TaNb3As2P2 (C2), (001) plane strained biaxially by +4.5%, remaining dimensions unchanged
functional: LDA
density of electronic states g(E) within roughly 0.2 eV on either side of the Fermi level: 0.208 states/eV per atom

Ru2Nb2C3 (C2/m), (010) plane strained biaxially by -1%
functional: LDA
density of electronic states g(E) within roughly 0.2 eV on either side of the Fermi level: 0.365 states/eV per atom

Co5Ga3 (Cmmm)
functional: optB88-vdW
density of electronic states g(E) within roughly 0.2 eV on either side of the Fermi level: 1.114 states/eV per atom
spin polarization near the Fermi level: -38.83 %
largest atomic spin magnetic moment: 1.603 μ_B

NbNi4Pd2Zn (P-4m2)
functional: LAK
density of electronic states g(E) within roughly 0.2 eV on either side of the Fermi level: 0.690 states/eV per atom

La2Ir3RhGe4 (P-4m2), at 5 GPa
functional: r2SCAN
remark: doubtful: the k-mesh, or the interpolation on it, may be too coarse
density of electronic states g(E) within roughly 0.2 eV on either side of the Fermi level: 0.521 states/eV per atom

SnGeCSi5 (P222), -3% [001] uniaxial strain
functional: SCAN
density of electronic states g(E) within roughly 0.2 eV on either side of the Fermi level: 0.097 states/eV per atom

MnGe (manganese monogermanide) (P2_13)
functional: LDA
density of electronic states g(E) within roughly 0.2 eV on either side of the Fermi level: 0.473 states/eV per atom
spin polarization near the Fermi level: -15.44 %
largest atomic spin magnetic moment: 2.239 μ_B
experiment: ordered moment = 1.81 μB (B20, for Mn, neutron powder diffraction)

ZrCo2 (Fd-3m)
functional: rev-vdW-DF2
density of electronic states g(E) within roughly 0.2 eV on either side of the Fermi level: 1.226 states/eV per atom